DFT results

In₈Sb₅As₃ (Pm, monoclinic) was studied in PET-OMat-S (machine-learned potential), where its bulk modulus K equals 40 GPa. Within DFT-PBEsol, LaFeSi (P4/nmm) (-1.5% uniaxial strain along [001]) is found to have a lowest optical phonon frequency at Γ (imaginary shown as negative) of 98.31 1/cm. Within PET-MAD-S 1.6 (machine-learned potential), Sn₂HgPb₂Te₅ (P4mm, tetragonal) is found to have a formation energy of -0.18 eV/atom. Within PET-MAD-S 1.6 (machine-learned potential), Sn₅Si₇ (Cm, monoclinic) is found to have a bulk modulus K of 62 GPa. Within DFT (LDA), MoTa₂CN₂ (Amm2, orthorhombic) is found to have a density of electronic states g(E) within roughly 0.2 eV on either side of the Fermi level of 0.175 states/eV per atom. Al₂Zn₂Rb (I4/mmm, tetragonal) was studied in PET-OMat-S (machine-learned potential) (remark: doubtful: it relaxed to a cell whose proportions differ from the given one's by over 8%; without LO-TO splitting), where its top zone-centre optical mode equals 216 1/cm. Within LDA (VWN), Mg3SSe2 (P3m1) is found to have a calculated Eg of 2.45 eV. Experiment gives CaIn2P2 (P63/mmc) a = 4.022, c = 17.408 Å (90 K, diffraction). CaIn2P2 (P63/mmc) was studied in DFT-PBEsol, where its ρ_calc equals 4.550 g/cm3, its ⟨dNN⟩ equals 2.664 angstrom, its length of lattice vector a equals 4.019 angstrom, its c-axis lattice parameter equals 17.30 angstrom and its average distance from the Ca site to its 6 nearest neighbors equals 2.914 angstrom. Within DFT-PBEsol, Ti₃ZrN₄ (R-3m, rhombohedral) is found to have a length of lattice vector a of 3.039 angstrom, a c-axis lattice parameter of 29.80 angstrom, a ρ_calc of 6.080 g/cm3, a ⟨dNN⟩ of 2.133 angstrom, a shortest Zr–X distance (X in the first shell) of 2.239 angstrom and a distance from zirconium to the furthest atom in its first coordination sphere of 2.239 angstrom. Within DFT-PBEsol, Ir₄YSrC₄ (F222, orthorhombic) (8 GPa) is found to have a length of lattice vector a of 6.384 angstrom, a unit-cell parameter b of 9.210 angstrom, a c-axis lattice parameter of 9.241 angstrom, a ρ_calc of 12.14 g/cm3, a ⟨dNN⟩ of 2.142 angstrom and a shortest Ir–X distance (X in the first shell) of 1.956 angstrom. Within SCAN, CoFeSi₄ (R-3m, rhombohedral) (uniaxial strain ∥ [1-100]: +2.4%) is found to have a density of electronic states g(E) within roughly 0.2 eV on either side of the Fermi level of 0.569 states/eV per atom. Hg₂STe (Pmmn, orthorhombic) was studied in DFT-PBEsol, where its density of electronic states g(E) within roughly 0.2 eV on either side of the Fermi level equals 0.438 states/eV per atom. Within DFT-PBE, CsRbGeI6 (F-43m) is found to have a bulk modulus K of 9 GPa. W₅Ge₄Si₆ (Cm, monoclinic) was studied in MACE-MPA-0 (machine-learned potential), where its formation energy equals -0.18 eV/atom. Within DFT (LDA), TiZrSi₂ (Pmmm, orthorhombic) is found to have a lowest optical phonon frequency at Γ (imaginary shown as negative) of 53.86 1/cm. NiCo₂Ag (P4mm, tetragonal) was studied in WC (remark: doubtful: it includes the strain energy of another functional's geometry), where its formation energy equals 0.21 eV/atom. Within DFT-PBEsol, zinc-blende AlP (F-43m) (+1.6% uniaxial strain along [110], other dimensions held) is found to have an energy relative to the unstrained structure of 2.486 meV/atom and a stress along the uniaxial loading direction (positive for tension) of 2.431 GPa. Within DFT-r2SCAN, InPdAg₂Au (R3m, rhombohedral) is found to have a cell volume per atom of 17.9 Å³/atom. Within DFT-PBEsol, Sn₂ZnCdO₆ (R3, rhombohedral) (54% unlike-species pairs, R3 ordering) is found to have a cell volume per atom of 12.3 Å³/atom. A sheet of Mo₂SeTe₃ (uniaxially strained in-plane by +1%, normal to a shortest lattice vector) was studied in optB88-vdW (remark: doubtful), where its valence band maximum below the vacuum level equals 5.07 eV. Measurements on WN (P-6m2) find a formation enthalpy of -24.5 kJ/mol (δ, WC-type, 298 K). Within revPBE, WC-type tungsten mononitride is found to have a formation energy of 0.06 eV/atom. A sheet of hafnium nitride iodide (HfNI) (strained +1% along both in-plane axes) was studied in DFT-PBEsol, where its lowest optical phonon frequency at Γ (imaginary shown as negative) equals 61.97 1/cm. CsCl-type InPd was studied in DFT-PBE, where its density of electronic states g(E) within roughly 0.2 eV on either side of the Fermi level equals 0.386 states/eV per atom. TaCd3 (Pm-3m) was studied in PET-OMat-S (machine-learned potential), where its formation energy equals 0.30 eV/atom. Within DFT-PBEsol, Ru₂AlKO₆ (Imm2, orthorhombic) (+1% (001) biaxial strain) is found to have a cell volume per atom of 10.8 Å³/atom. Within DFT-PBE, SbAlP₂ (R3m, rhombohedral) is found to have a cell volume per atom of 26.8 Å³/atom. Within DFT-PBEsol, SnMg₂SiN₄ (I-4, tetragonal) (+1% (001) biaxial strain) is found to have an εzz (z normal to the (001) plane) of -1.446 %. Within SevenNet-0+D3(BJ) (machine-learned potential), a sheet of zirconium disulfide (ZrS₂) (strained -1% along both in-plane axes) (remark: without LO-TO splitting) is found to have a top zone-centre optical mode of 322 1/cm. LiNaS (P6₃/mmc, hexagonal) was studied in DFT-PBEsol (remark: doubtful), where its calculated lowest direct band-gap energy E_dir equals 3.005 eV. Within DFT-r2SCAN, Zr₂SrBaO₆ (P4/mmm, tetragonal) (uniaxial strain ∥ [001]: +2.4%) (remark: doubtful) is found to have a harmonic mean of the directional hole effective masses of 1.323 m_e. Within DFT-PBEsol, In₂PBi (P3m1, trigonal) is found to have a cell volume per atom of 31.2 Å³/atom. ZnCdTe₂ (Cm, monoclinic) (+1.5% (001) biaxial strain) was studied in MACE-MPA-0+D3(BJ) (machine-learned potential), where its energy relative to the unstrained structure equals 2.494 meV/atom and its avg. in-plane stress (+ = tension) equals 0.826 GPa.